r2SCAN with independent particles and HSE06's gap, at long wavelengths gives CaSnSiS4 [Pnma, orthorhombic] (gap: HSE06, wavelength: 589, thickness: 500) a long-wave refractive index by independent particles of 2.36 and a long-wave birefringence by independent particles of 0.039.
r2SCAN+rVV10 with independent particles and HSE06's gap, at long wavelengths predicts that K2AuBi [Cmcm, orthorhombic] (gap: HSE06, wavelength: 589, thickness: 500) has a long-wave refractive index by independent particles of 2.96 and a long-wave birefringence by independent particles of 0.817.
r2SCAN+D4 with independent particles and HSE06's gap, at long wavelengths predicts that AsTeI [P21/m] (gap: HSE06, wavelength: 589, thickness: 500) has a long-wave refractive index by independent particles of 3.69 and a long-wave birefringence by independent particles of 0.592.
r2SCAN+U+rVV10 with independent particles and r2SCAN+U+rVV10's gap, at long wavelengths predicts that W2O5Cl2 [Cmm2, orthorhombic] (gap: own, wavelength: 589, thickness: 500) has a long-wave refractive index by independent particles of 2.33 and a long-wave birefringence by independent particles of 0.391.
r2SCAN with independent particles and HSE06's gap, at long wavelengths predicts that WB2O6 [Cm] (gap: HSE06, wavelength: 589, thickness: 500) has a long-wave refractive index by independent particles of 1.76 and a long-wave birefringence by independent particles of 0.121.
r2SCAN with independent particles and G0W0's gap, at long wavelengths predicts that antifluorite K2O (gap: G0W0, wavelength: 589, thickness: 500) has a long-wave refractive index by independent particles of 1.66 and a long-wave birefringence by independent particles of 0.000.
r2SCAN with independent particles and G0W0's gap, at long wavelengths gives AgNbMoO6 [P2_1, monoclinic] (gap: G0W0, wavelength: 589, thickness: 500) a long-wave refractive index by independent particles of 2.37 and a long-wave birefringence by independent particles of 0.132.
r2SCAN+rVV10 with independent particles and G0W0's gap, at long wavelengths predicts that Zn4SbPI2 [I-4, tetragonal] (gap: G0W0, wavelength: 1550, thickness: 500) has a long-wave refractive index by independent particles of 2.58 and a long-wave birefringence by independent particles of 0.023.
r2SCAN+rVV10 with independent particles and HSE06's gap, at long wavelengths predicts that Na2WO4 [C2/c, monoclinic] (gap: HSE06, wavelength: 278, thickness: 500) has a long-wave refractive index by independent particles of 1.90 and a long-wave birefringence by independent particles of 0.086. In experiments on Na2WO4 (Fd-3m), the refractive index is 1.679 (powder, at 589 nm, grain immersion).
r2SCAN+rVV10 with independent particles and r2SCAN+rVV10's gap, at long wavelengths gives LiGeSbTe3 [P3m1] (gap: own, wavelength: 589, thickness: 500) a long-wave refractive index by independent particles of 5.24 and a long-wave birefringence by independent particles of 0.516.
r2SCAN with independent particles and HSE06's gap, at long wavelengths predicts that Cs2OsWO8 [I-42m] (gap: HSE06, wavelength: 589, thickness: 500) has a long-wave refractive index by independent particles of 1.89 and a long-wave birefringence by independent particles of 0.039.